First-principles data

Formula & Symmetry & Functional & Remark & Result & measured \\
\hline
chalcopyrite AgInSe2 & I-42d, no. 122 & r²SCANh & - & lattice parameter a 6.149 Å; length of lattice vector c 11.837 Å & a = 6.102, c = 11.69 Å (chalcopyrite, 298 K) \\
MoBr3 & Pmmn, no. 59 & vdW-DF-cx & - & Mo spin moment 1.47 μ_B & - \\
rock-salt PbTe & Fm-3m & r²SCAN+rVV10 & without LO-TO splitting & highest Γ-point phonon frequency 35 cm⁻¹ & highest zone-centre phonon = 25.81 cm⁻¹ (rocksalt, single crystal, 100 K, inelastic neutron scattering) \\
SbSeI & Pnma, no. 62 & B3LYP & it relaxed far from the starting structure; the highest of several in any direction & Γ-point LO phonon wavenumber 228 cm⁻¹ & - \\
C16 Zr2Ni & I4/mcm, no. 140 & vdW-DF-cx & - & lattice parameter a 6.433 Å; length of lattice vector c 5.155 Å & a = 6.49, c = 5.252 Å \\
PtTe & R-3m, no. 166 & HSEsol & - & E_f -0.5 eV per atom & - \\
phenakite-type Li2BeF4 & - & DFT (PBE) & - & lattice parameter a 13.496 Å; length of lattice vector c 9.014 Å & a = 13.29, c = 8.91 Å (Be2SiO4 type, single crystal, hexagonal cell, single-crystal X-ray diffraction) \\
L21 Ni2MnGa & - & BLYP & - & lattice parameter a 5.899 Å & a = 5.82 Å (L2_1 austenite) \\
half-Heusler GdPdBi & - & vdW-DF-cx & - & E_f -0.9 eV per atom & - \\
Eu2O2(SO4) & C2/c, no. 15 & revPBE+D3 & - & lattice parameter a 13.705 Å; lattice parameter b 4.233 Å; length of lattice vector c 8.221 Å; β 107.88 deg & - \\
MnPSe3 & R-3, no. 148 & B3LYP & it relaxed far from the starting structure & theoretical energy gap 3.0 eV & band gap = 2.29 eV (295 K, optical transmission) \\
BeAl2O4 & Pnma, no. 62 & hybrid DFT (HSE06) & - & lattice parameter a 9.395 Å; lattice parameter b 5.469 Å; length of lattice vector c 4.419 Å & a = 9.404, b = 5.476, c = 4.427 Å (diffraction, on the paper's own axes) \\